Calculated properties

At the DFT-HSE06 level, NaAuTe in F-43m, cubic shows a computed band gap of 0.00 eV.

At the DFT-r2SCAN level, brownmillerite-type Sr2In2O5 shows a longest distance from In to its first shell of neighbours of 2.261 Å.

At the DFT-PBEsol level, Ti5VNiPd in Pmm2, orthorhombic (ε_biax = +4.5% in the (100) plane, all other strains zero) shows a lowest optical phonon at the zone centre (negative if imaginary) of 122.0 cm⁻¹.

At the HSE06+D3 level, LaPtI in P-3m1, trigonal shows a lattice constant a of 4.397 Å, a lattice constant c of 11.71 Å, a density of 7.806 g/cm³, a mean distance to the nearest neighbour of 2.989 Å, a shortest distance from Pt to its first shell of neighbours of 2.691 Å and a longest distance from Pt to its first shell of neighbours of 2.960 Å.

At the PET-OMAD-S (machine-learned potential) level, Sr2SbBr in R-3m shows a lowest optical phonon at the zone centre (negative if imaginary) of 58.62 cm⁻¹.

At the DFT-r2SCAN level, K3VO4 in I-42m, tetragonal (ε_biax = +2% in the (001) plane, all other strains zero) shows an energy relative to the unstrained cell of 3.828 meV/atom and a mean in-plane stress, positive in tension of 1.449 GPa.

According to DFT (LDA), Sr2TiGeO6 in Fm-3m, cubic has a computed smallest direct gap of 2.816 eV.

According to DFT-PBEsol, LaIr2GeSi in I4mm, tetragonal has an elastic constant C33 of 216.5 GPa, an elastic constant C44 of 103.7 GPa, a Drude plasma energy (mean over directions) of 3.965 eV, a Drude plasma energy (in the basal plane) of 3.192 eV, a Drude plasma energy (along c) of 5.174 eV and a resistivity times mean free path, ρλ (mean over directions) of 17.84 10⁻¹⁶ Ω m².

According to DFT (LDA), Zr5TiSn2 in I4/mmm, tetragonal has a volume of 20.3 Å³/atom.

According to DFT-PBEsol, KLaS2 in R-3m, rhombohedral (ε_[1-100] = -1.5%, uniaxial) (remark: without LO-TO splitting) has a highest zone-center phonon of 241 cm-1.

According to DFT (LDA), TiSb2O6F2 in P-3, trigonal (remark: doubtful) has a hole mass (harmonic mean over directions) of 3.550 m_e.

According to HISS, VPt3 in Pm-3m, cubic (ε_[001] = -3%, uniaxial) has a magnetic moment of 0.31 μB/atom. When unstrained VPt3 (Pm-3m) is measured, the saturation moment per atom is 0.025 μB (4.2 K, high-field magnetization to 150 kOe).

At the HSE06+D3(BJ) level, ZrTi2Se6 in R-3 (+3% biaxial strain in the (0001) plane) shows a volume of 22.5 Å³/atom.

According to DFT (LDA), Ni2In2Ge in P-3m1 has a computed band gap of 0.00 eV.

According to DFT-r2SCAN, LaSc2Ga3 in P4/mmm (-1.6% biaxial strain in the (001) plane) has a lowest optical phonon at the zone centre (negative if imaginary) of 78.52 cm⁻¹.

According to PET-OMat-S (machine-learned potential), Cs2AlVTe4 in C2 has a volume of 43.3 Å³/atom.